Calculations on Sc2InGaO6 (P-3m1, No. 164) (under 3 GPa) with DFT-PBEsol yield a calculated direct gap E_g,dir of 2.269 eV.
With RS-DDH, we obtain for Cs3TlF4 (R3m, No. 160) (+2% biaxial strain parallel to (0001)) a calculated direct gap E_g,dir of 7.569 eV.
With HSE06+D3(BJ), we obtain for SOF2 (Pca21, No. 29) a calculated direct gap E_g,dir of 7.024 eV.
Calculations on NaLi2SeCl (I4mm, No. 107) with LAK yield a calculated direct gap E_g,dir of 3.155 eV.
With LC-ωPBE, we obtain for Ba2AlTaO6 (Fm-3m, No. 225) a calculated direct gap E_g,dir of 10.71 eV.
With DFT-PBEsol, we obtain for MgAl2SnO6 (R3, No. 146) ((0001) in-plane biaxial strain of +1.5%, no out-of-plane cell relaxation) a calculated direct gap E_g,dir of 3.147 eV.
Calculations on AlGeP (R3m, No. 160) with RS-DDH yield a calculated direct gap E_g,dir of 1.611 eV.
Calculations on InAl2N3 (I-4m2) (+1% biaxial strain in the (001) plane, other dimensions held) with revPBE0 yield a calculated direct gap E_g,dir of 3.565 eV.
With B3PW91, we obtain for Al3NP2 (P3m1) a calculated direct gap E_g,dir of 1.344 eV.
With PBE0+SOC, we obtain for Ba2AgAuO4 (C2/m, No. 12) ([100], [001] shear strain component = +2.25%) a calculated direct gap E_g,dir of 3.020 eV, an energy difference ΔE with respect to the unstrained lattice of 0.933 meV per atom and a shear stress component of 0.744 GPa.
Calculations on BaPbSO6 (P312, No. 149) with DFT-HSE06 yield a calculated direct gap E_g,dir of 3.200 eV.
Calculations on ZrSn2Se6 (C2/m) (on the lattice of ZrSn2S6) with HSE06+D3(BJ) (remark: doubtful) yield a calculated direct gap E_g,dir of 0.832 eV.
With DFT-HSE06, we obtain for LuGeNO2 (Imma, No. 74) (with the lattice vectors of LaGeNO2) a calculated direct gap E_g,dir of 2.012 eV.
With LAK, we obtain for Au2SiSe3 (Cmc21, No. 36) (with the lattice vectors of Au2SiS3) a calculated direct gap E_g,dir of 1.633 eV.
Calculations on Sr2InO3F (P4/nmm, No. 129) (with the lattice vectors of Ba2InO3F) with HISS yield a calculated direct gap E_g,dir of 5.071 eV.
Calculations on Cs2AuAs (Cmcm, No. 63) ((001) in-plane biaxial strain of +1.5%, no out-of-plane cell relaxation) with DD-RSH-CAM yield a calculated direct gap E_g,dir of 1.971 eV.
Calculations on Pb3SeO4I2 (Amm2, No. 38) with DFT-r2SCAN yield a calculated direct gap E_g,dir of 1.973 eV.
With PBEsol0, we obtain for wurtzite CdTe (P63mc, No. 186) (+1.5% biaxial strain parallel to (11-20)) a calculated direct gap E_g,dir of 1.733 eV. As measured, CdTe (P63mc) has a band gap of 1.47 eV (film, UV-Vis absorption).
With DFT-HSE06, we obtain for MgInAlTe4 (I-4, No. 82) (uniaxial strain ∥ [100]: +1%) a calculated direct gap E_g,dir of 2.386 eV.
Calculations on InGaAl2N4 (R-3m, No. 166) with DFT-HSE06 yield a calculated direct gap E_g,dir of 3.811 eV.
Calculations on Cu2InGaSe4 (I-4, No. 82) (uniaxial strain ∥ [110]: +2%) with DFT-HSE06 yield a calculated direct gap E_g,dir of 1.052 eV.
With r2SCANh, we obtain for SrAg2Te2 (P-3m1, No. 164) a calculated direct gap E_g,dir of 1.884 eV.
Calculations on BeHgCd2S4 (R3m, No. 160) (with the lattice vectors of BeHgZn2S4) with DFT-PBEsol yield a calculated direct gap E_g,dir of 1.036 eV.
Calculations on CaP (P-6m2, No. 187) with LAK yield a calculated direct gap E_g,dir of 1.849 eV.